Simulation summary

Q: What does rVV10 give for Mo3SSe4Te (No. 8) ((100) in-plane biaxial strain of -2.4%)?
A: The lowest optical phonon frequency at Γ (imaginary shown as negative) is 80.96 cm^-1.

Q: What does PBEsol give for NbRhAu (No. 107)?
A: The lowest optical phonon frequency at Γ (imaginary shown as negative) is 121.4 cm^-1.

Q: What does PBEsol give for CaAu2O4 (No. 88)?
A: The lowest optical phonon frequency at Γ (imaginary shown as negative) is 104.7 cm^-1, the orientation-averaged phonon thermal conductivity at 300 K is 10.24 W/m-K, the lattice thermal conductivity perpendicular to the c axis at 300 K is 9.808 W/m-K, the phonon thermal conductivity along the c-axis at 300 K is 11.09 W/m-K and the directionally averaged lattice thermal conductivity at 300 K without isotope scattering is 10.27 W/m-K.

Task: estimate the PBEsol result for half-Heusler YNiSb ((001) in-plane biaxial strain of -2.4%).
Answer: lowest optical phonon frequency at Γ (imaginary shown as negative) 172.2 cm^-1, orientation-averaged phonon thermal conductivity at 300 K 11.42 W/m-K, lattice thermal conductivity perpendicular to the c axis at 300 K 12.08 W/m-K, phonon thermal conductivity along the c-axis at 300 K 10.10 W/m-K and directionally averaged lattice thermal conductivity at 300 K without isotope scattering 11.72 W/m-K
When unstrained YNiSb (F-43m) is measured, the thermal conductivity is 2.3 W/(m K) (300 K, lattice part).

Task: estimate the BEEF-vdW result for L10 MnAl.
Answer: lowest optical phonon frequency at Γ (imaginary shown as negative) 283.4 cm^-1

Q: What does PBEsol give for BaMnWO6 (No. 149) (uniaxial strain ε = -2% along [11-20])?
A: The lowest optical phonon frequency at Γ (imaginary shown as negative) is 64.96 cm^-1.

Task: estimate the SevenNet-0 (machine-learned potential) result for TiGe2O6 (No. 162).
Answer: lowest optical phonon frequency at Γ (imaginary shown as negative) 148.0 cm^-1

Task: estimate the r2SCAN result for LiTi2Ir3 (No. 123).
Answer: lowest optical phonon frequency at Γ (imaginary shown as negative) 98.27 cm^-1